Calculated properties

Q: What does rigid-ion Morse (force field) give for hexagonal stannic oxide (SnO2) [P6_222]?
A: The mean atomic volume is 24.0 Å³ per atom.
Experiment gives SnO2 (P42/mnm) a volume of 11.91 Å³/atom (diffraction).

Q: What does rev-vdW-DF2 give for trigonal Al2In2N3Sb [P3m1]?
A: The mean atomic volume is 16.7 Å³ per atom.